Calculated properties

We ran PET-OMat-S (machine-learned potential) on PbSiCSn (space group No. 8) and found that its cell volume per atom is 21.4 Å³ per atom. When TaNbN₂ (space group No. 123) is calculated with revTPSS, the cell volume per atom is 10.7 Å³ per atom. We ran GGA-PBEsol on arsenopyrite iron sulfarsenide (+1% equibiaxial strain in (100)) and found that its cell volume per atom is 14.2 Å³ per atom. In the lab, unstrained FeAsS (P21/c) shows a volume of 14.62 Å³/atom (diffraction). When SiGe (space group No. 44) is calculated with GGA-PBE, the cell volume per atom is 21.9 Å³ per atom. We ran SevenNet-0 (machine-learned potential) on InGa₃Al₂N₆ (space group No. 8) (-1.5% equibiaxial strain in (001)) and found that its cell volume per atom is 11.8 Å³ per atom. When Y₃Cr₆Co₇C₂ (space group No. 191) is calculated with GGA-PBE, the cell volume per atom is 13.1 Å³ per atom. We ran rigid-ion Morse (force field) on 2H-copper scandium oxide and found that its cell volume per atom is 12.7 Å³ per atom. Experimentally, it has a volume of 12.79 Å³/atom (250 K, diffraction). When omega-titanium (12 GPa) is calculated with vdW-DF, the cell volume per atom is 16.1 Å³ per atom. As measured, Ti (P63/mmc) at ambient pressure has a volume of 17.66 Å³/atom (diffraction). When MnFe₂Co₂ (space group No. 69) (-3% equibiaxial strain in (001)) is calculated with GGA-PBE, the cell volume per atom is 10.8 Å³ per atom. We ran EAM (force field) on Pd (space group Fm-3m) and found that its cell volume per atom is 14.7 Å³ per atom. In the lab, Pd (Fm-3m) shows a volume of 14.75 Å³/atom (diffraction). We ran GGA-PBEsol on Ga₆AlP₂As₅ (space group No. 160) (-1% [0001] uniaxial strain) and found that its cell volume per atom is 21.8 Å³ per atom. We ran GGA-PBEsol on Ag₂FBr (space group No. 38) (remark: doubtful: the cell's symmetry or starting geometry may have kept it from a lower structure) and found that its cell volume per atom is 18.9 Å³ per atom.